Q: What does r2SCAN meta-GGA give for Ca4MnTe5 [R-3m]?
A: The net moment is 0.00 μB/atom.

Task: estimate the r2SCAN meta-GGA result for Cu$_2$MnIn [Fm-3m].
Answer: net moment 1.00 μB/atom
In experiments on Cu2MnIn (Fm-3m), the saturation moment per atom is 1 μB (moment per Mn).

Q: What does r2SCAN+rVV10 give for BeHAsO$_4$·H$_2$O [P1]?
A: The net moment is 0.00 μB/atom.

Q: What does r2SCAN meta-GGA give for LiGaO$_2$ [P3$_1$21]?
A: The net moment is 0.00 μB/atom.

Q: What does r2SCAN+rVV10 give for Tl$_2$CaO$_2$ [P-3m1]?
A: The net moment is 0.00 μB/atom.

Q: What does r2SCAN meta-GGA give for Ca$_6$La$_2$O$_9$ [P-31m]?
A: The net moment is 0.00 μB/atom.

Task: estimate the DFT (PBE) result for PrIrSi [P213] (remark: 4f moments left out).
Answer: net moment 0.00 μB/atom

Task: estimate the r2SCAN meta-GGA result for Na$_2$Fe$_2$SeS$_3$ [P2$_1$].
Answer: net moment 0.00 μB/atom

Task: estimate the r2SCAN meta-GGA result for Li$_4$Pt$_2$SnSi [P-4m2].
Answer: net moment 0.00 μB/atom

Task: estimate the r2SCAN+rVV10 result for IrSbP [P2$_1$/c].
Answer: net moment 0.00 μB/atom

Task: estimate the r2SCAN meta-GGA result for ordered Rb$_{0.75}$K$_{0.25}$Br [Pm-3m].
Answer: net moment 0.00 μB/atom

Q: What does DFT (PBE) give for RbCr$_2$BrCl$_4$ [P4/mmm]?
A: The net moment is 0.00 μB/atom.